Computed values

Within r²SCAN, orthorhombic WRe2Ni (#63) is found to have a ΔEf of -0.02 eV/atom.

Within r²SCAN, tetragonal BaMgTaN3 (#107) is found to have a ΔEf of -1.29 eV/atom.

double perovskite NaLa2IrO6 was studied in r²SCAN, where its ΔEf equals -2.51 eV/atom.

KHg2 (P6222) (no spin) was studied in r²SCAN, where its ΔEf equals -0.21 eV/atom. As measured, KHg2 (Imma) has a formation enthalpy of -0.289 eV/atom (298 K).

Within r2SCAN+U, tetragonal CrRuSbO6 (#102) is found to have a ΔEf of -1.75 eV/atom.

monoclinic Nb3TeSe2Cl3 (#8) was studied in r2SCAN+rVV10, where its ΔEf equals -1.22 eV/atom.

Within r²SCAN, monoclinic Rb4PdZnSb2 (#12) is found to have a ΔEf of -0.51 eV/atom.

rhombohedral LiNiP3O9 (#146) was studied in r2SCAN+U, where its ΔEf equals -2.29 eV/atom.

CuFeS2 (P21/c) was studied in r²SCAN, where its ΔEf equals -0.51 eV/atom. Experiment gives CuFeS2 (I-42d) a formation enthalpy of -194 kJ/mol (at 298.15 K, from equilibrium measurements).

orthorhombic ordered Hf0.5Ti0.5B2 (#71) was studied in r²SCAN, where its ΔEf equals -1.06 eV/atom.

Within r²SCAN, tetragonal TbMnSi (#129) is found to have a ΔEf of -0.67 eV/atom.

orthorhombic GeNBr (#29) was studied in HSE, where its ΔEf equals -0.35 eV/atom.

CsAlTi2O6 (P-1) was studied in r2SCAN+rVV10, where its ΔEf equals -3.21 eV/atom.

Within r2SCAN+U, orthorhombic CsCoO2 (#69) is found to have a ΔEf of -1.37 eV/atom.

Within r2SCAN+U, orthorhombic MnScTiO4 (#74) is found to have a ΔEf of -3.03 eV/atom.

LaSbTe (Pnma) was studied in r²SCAN, where its ΔEf equals -1.48 eV/atom.

Within GGA-PBE, cubic Li4Ru7As6 (#229) is found to have a ΔEf of -0.26 eV/atom.

Within r²SCAN, trigonal Li2NiGa3 (#164) is found to have a ΔEf of -0.29 eV/atom.

trigonal LaRhSbO6 (#149) was studied in r²SCAN, where its ΔEf equals -2.00 eV/atom.

triclinic Cs4Mo2O7(O2) (#1) (non-spin-polarized) was studied in r2SCAN+U, where its ΔEf equals -2.02 eV/atom.

Within r2SCAN+rVV10, Rb2PaTaSe6 (R3m) (no spin) is found to have a ΔEf of -1.28 eV/atom.

monoclinic SrN (#12) was studied in r2SCAN+rVV10, where its ΔEf equals -0.74 eV/atom.

Within r²SCAN, rhombohedral Bi2Cu4S5 (#166) is found to have a ΔEf of -0.26 eV/atom.

PtB (P63/mmc) was studied in GGA-PBE, where its ΔEf equals 0.07 eV/atom.